First-principles data

| formula | symmetry | theory | ωp,intra [eV] | experimental value |
|---|---|---|---|---|
| C54 NbSi2 | Fddd | r2SCAN+rVV10, from the optical spectrum | 3.75 | NbSi2 (P6222): plasma energy 2.3 eV (Drude fit to optical constants) |
| BaRe2P2 | I4/mmm, No. 139 | r2SCAN, from the optical spectrum | 4.44 | - |